Calculated properties

Crystal & Symmetry & System & expt. & Theory & Remark & Mean electron effective mass [electron masses] \\
\hline
3C-silicon carbide & F$\bar{4}$3m & - & electron mass 0.31 m_e (zincblende) & rSCAN & - & 0.29 \\
c-boron nitride & - & biaxially strained by -1% in the (111) plane & - & WC & - & 0.38 \\
ceria (cerium(IV) oxide) & Fm$\bar{3}$m & biaxially strained by +2.25% in the (001) plane & - & mBJ & doubtful & 4.53 \\
wurtzite zinc(II) sulfide & P6$_{3}$mc & at a pressure of 2.5 GPa & ZnS (P63mc) at ambient pressure: electron mass 0.28 m_e (experimental value quoted from Madelung's 1992 compilation) & DFT-LDA & - & 0.18 \\
cristobalite-type boron phosphate & I$\bar{4}$ & biaxially strained by +1% in the (001) plane & - & r2SCAN meta-GGA & - & 0.56 \\
sphalerite zinc telluride & - & biaxially strained by +1% in the (001) plane & unstrained ZnTe (cubic, F-43m): electron mass 0.122 m_e & LAK & - & 0.11 \\
wurtzite aluminum nitride & P6$_{3}$mc & uniaxial [11$\bar{2}$0] strain of +3%, laterally clamped & - & mBJ & - & 0.33 \\
tetragonal lead titanium oxide & - & biaxially strained by +2% in the (001) plane & - & DFT (PBEsol) & doubtful & 0.79 \\
tetragonal B$_{2}$SbP & P$\bar{4}$m2 & - & - & MS2 & - & 0.34 \\
zinc-blende SiGe & - & at a pressure of 0.5 GPa & - & DFT (PBEsol) & - & 0.27 \\
spinel Al$_{2}$HgS$_{4}$ & - & - & - & PBEsol+D3 & - & 0.14 \\
cubic barium fluoride & - & at a pressure of 2.5 GPa & - & LAK & - & 0.50 \\
trigonal CdBeSSe & P3m1 & - & - & DFT (PBE) & - & 0.16 \\
tetragonal TiSiC$_{2}$ & P$\bar{4}$m2 & biaxially strained by +1% in the (110) plane & - & BLYP & - & 0.53 \\
hexagonal GeSiC$_{2}$ & P$\bar{6}$m2 & [1$\bar{1}$00] axis strained uniaxially by -2% & - & r2SCAN+D3(BJ) & - & 0.46 \\
rhombohedral KO$_{3}$Br & R3m & - & - & DFT (PBE) & - & 0.80 \\